DFT results

With r²SCAN+rVV10, we obtain for BaLaCuTe3 [Cmcm] a calculated least direct gap of 1.27 eV.
With HSE06, we obtain for Li2ZnSiS4 [I-42m] a calculated least direct gap of 4.08 eV and a density of 2.55 g/cm³.
Calculations on Pb5I2F8 [R3m] with HSE06 yield a calculated least direct gap of 4.28 eV.
Calculations on B2F4 [P21/c] with HSE06 yield a calculated least direct gap of 6.79 eV.
Calculations on AgAu2I3 [Cmc21] with HSE06 yield a calculated least direct gap of 2.20 eV.
Calculations on CdInAlTe4 [P3m1] with HSE06 yield a calculated least direct gap of 0.86 eV, a density of 5.20 g/cm³ and an energy above competing phases of 96 meV/atom.
With r²SCANh, we obtain for Cs3AuO [Pm-3m] a calculated least direct gap of 0.74 eV, a density of 5.24 g/cm³ and an energy above competing phases of 76 meV/atom.
With r²SCAN+rVV10, we obtain for Li2CoS2 [P42/nmc] a calculated least direct gap of 1.28 eV.
With HSE06, we obtain for CsBaPaZrO6 [F-43m] a calculated least direct gap of 5.20 eV.
With HSE06, we obtain for Rb4Au2Te [I4/mmm] a calculated least direct gap of 2.20 eV.
Calculations on Cs2SnI4 [I4/mmm] with HSE06 yield a calculated least direct gap of 1.17 eV.
Calculations on Ba2BiScO6 [R-3] (no spin) with PBE yield a calculated least direct gap of 1.67 eV.
With PBE, we obtain for OsSbS [P21/c] a calculated least direct gap of 1.21 eV. Experimentally, it has a band gap of 1.2 eV (powder, 300 K, handbook value).
Calculations on MgTe [P6_3/mmc] with HSE06 yield a calculated least direct gap of 2.17 eV, a density of 4.83 g/cm³ and an energy above competing phases of 58 meV/atom. Measurements on MgTe (F-43m) find a band gap of 3.6 eV. Measurements on MgTe (wurtzite, P63mc) find a density of 3.86 g/cm³ (calculated (X-ray) density).
With HSE06, we obtain for Ba2AuSb [Fm-3m] a calculated least direct gap of 1.34 eV.
Calculations on PbWO4 [I4_1/amd] with HSE06 yield a calculated least direct gap of 4.67 eV. When PbWO4 (I41/a) is measured, the optical gap is 4.3 eV (exciton peak from polarized reflectivity).
Calculations on CoF3 [R-3c] with r2SCAN yield a calculated least direct gap of 1.12 eV.
With HSE06, we obtain for Nb2SeI6 [P-1] a calculated least direct gap of 1.00 eV.
With HSE06, we obtain for LaTh2O4N [R3m] a calculated least direct gap of 4.18 eV.
Calculations on TiO2 [P6_222] with HSE06 yield a calculated least direct gap of 5.19 eV, a density of 2.26 g/cm³ and an energy above competing phases of 74 meV/atom. Experimentally, TiO2 (anatase, I41/amd) has a smallest direct gap of 3.5 eV. Experimentally, TiO2 (α) has a density of 4.14 g/cm³.
With r²SCAN+rVV10, we obtain for Zn(OH)2·2H2O [C2] a calculated least direct gap of 4.01 eV.
Calculations on KOsMoBr6 [P3m1] with r2SCAN yield a calculated least direct gap of 0.99 eV.
Calculations on α-AgVO3 [C2/c] with r²SCAN+U yield a calculated least direct gap of 2.23 eV.
With r2SCAN, we obtain for NaGe2N3 [Cm] a calculated least direct gap of 2.54 eV.
Calculations on WSeS [Pnma] with HSE06 yield a calculated least direct gap of 1.92 eV. As measured, WSeS (alloy, P63/mmc) has an optical gap of 1.77 eV (1 layer, micro-photoluminescence peak).
Calculations on CaPbLa2O6 [P2_1/c] with r2SCAN yield a calculated least direct gap of 3.51 eV.
Calculations on SrZrN2 [R-3m] with HSEsol yield a calculated least direct gap of 1.59 eV, a density of 6.08 g/cm³ and an energy above competing phases of -100 meV/atom.
With r²SCAN+U+rVV10, we obtain for LiMnO2 [P21/c] a calculated least direct gap of 1.70 eV.
With HSE06, we obtain for LuScCm2O6 [C2/m] a calculated least direct gap of 3.92 eV.
Calculations on 6H-SiC [P63mc] with PBE yield a calculated least direct gap of 3.13 eV. In experiments on SiC (cubic, F-43m), the smallest direct gap is 6.0 eV (300 K).
With HSE06, we obtain for cinnabar-type HgSe a calculated least direct gap of 1.62 eV. In the lab, HgSe (F-43m) shows a band gap of 0.0 eV (zero-gap material).
With HSE06, we obtain for Cs2BeSiO4 [C2] a calculated least direct gap of 6.37 eV.